First-principles data

At the PBE level, the (010) surface of BiSbSe3 [Cc] (11.2 Å film) shows a calculated energy gap of 0.89 eV.
According to HSE06@PBE, tetragonal LaOCl has a calculated energy gap of 6.39 eV.
According to r²SCAN+rVV10, NaGe2N3 [Cmc2_1, orthorhombic] has a calculated energy gap of 3.10 eV.
At the MS2 level, the (110) face of AlN [F-43m, cubic] (d_slab = 10.8 Å) shows a calculated energy gap of 2.87 eV. Measurements on bulk AlN (zinc blende, F-43m) find a band gap of 5.34 eV (indirect).
At the r²SCAN+D3(BJ) level, the (11-20) face of ilmenite-type ZnGeO3 (d_slab = 10.0 Å) (remark: doubtful: the cells may differ in a second way, such as a distortion that only some of them made, so their differences needn't come from the stated change) shows a calculated energy gap of 2.47 eV.
At the HSE06 level, the (11-20) face of Cd5S3SeTe [R3m, rhombohedral] (d_slab = 8.5 Å) shows a calculated energy gap of 2.27 eV.
At the HSE06@PBE level, Al2InB3N6 [P31m, trigonal] shows a calculated energy gap of 4.46 eV.
At the PBE level, Ge3Si5 [Cm, monoclinic] shows a calculated energy gap of 0.54 eV.
At the PBE level, the (100) surface of TiWO5 [Pmn21] (9.4 Å film) shows a calculated energy gap of 0.92 eV.
According to optB88-vdW, a 2D sheet of BiSbSe2Te [R3m, rhombohedral] (1 monolayer) has a calculated energy gap of 0.87 eV. When bulk BiSbSe2Te (phase not stated) is measured, the band gap is 0.3 eV (single crystal, approximate, bulk gap of topological insulator).
According to PBEsol, TaNiSi [F-43m] has a calculated energy gap of 0.00 eV.
According to HSE06@PBE, a sheet of orthorhombic Sb2Se3 [Pnma] (1 layer) has a calculated energy gap of 1.27 eV. Measurements on bulk Sb2Se3 (orthorhombic, Pnma) find a band gap of 1.2 eV (0 K, approximate).
According to AM05, the (311) face of bcc Sr (d_slab = 5.1 Å) has a calculated energy gap of 0.00 eV. Experimentally, bulk Sr (Fm-3m) has a band gap of 0 eV (a metal, no gap).
According to HSE06@PBE, Ge5SiP6 [Cm] has a calculated energy gap of 0.70 eV.
At the r2SCAN level, a slab model of the (010) surface of YScInN3 (thickness ≈ 7 Å, indices referred to the ordered cell, Bi substituted for the outermost Y) shows a calculated energy gap of 0.90 eV.
According to r2SCAN, PbMg5TeSSe4 [Cm, monoclinic] has a calculated energy gap of 1.86 eV.